Simulation summary

ordered In0.25Ga0.75Sb (R3m) by LDA → volume per atom 29 Å³ per atom
TiZrBa2O6 (P4/mmm), ε = +3% along [001], all other strain components zero by r²SCAN+rVV10 → E(ε) − E(0) 11.47 meV per atom, uniaxial tensile stress (negative in compression) 8.471 GPa
Ti2CaBaO6 (P4mm), biaxially strained by +3% in the (001) plane by MS2 → calculated minimum vertical band gap 2.630 eV
InMn6O8 (R-3m) by PBE+U → maximum spin magnetic moment on a single atom 4.440 μB
ScCu2InO4 (C2/m), +3% biaxial strain in the (010) plane by PBEsol+U → E(ε) − E(0) 20.41 meV per atom, average in-plane stress (tensile positive) 7.942 GPa
ε-V2LiO5 by GGA-PBEsol → maximum spin magnetic moment on a single atom 0.346 μB
hcp Co (P63/mmc), biaxially strained by +1.2% in the (0001) plane by PET-OMat-S (machine-learned potential) → volume per atom 11 Å³ per atom; vs lab value: unstrained Co (P63/mmc): volume 11.07 Å³/atom (diffraction)
In4Sb3P (P-43m) by AM05 → bulk modulus B 45 GPa
CuCdCeO4 (I4mm) by r²SCAN → volume per atom 13 Å³ per atom
ordered ZnSe0.5Te0.5, nanosheet by GGA-PBE → calculated energy gap 0.0 eV
NiFe (P-6m2) by TPSS → magnetic moment 1.6 μ_B/atom; vs lab value: Fe0.5Ni0.5 (alloy, Fm-3m): saturation moment per atom 1.56 μB (single crystal, 300 K, disordered, volume magnetization)
WZrS4 (P2/m) by rev-vdW-DF2 → formation energy from the elements -1.1 eV per atom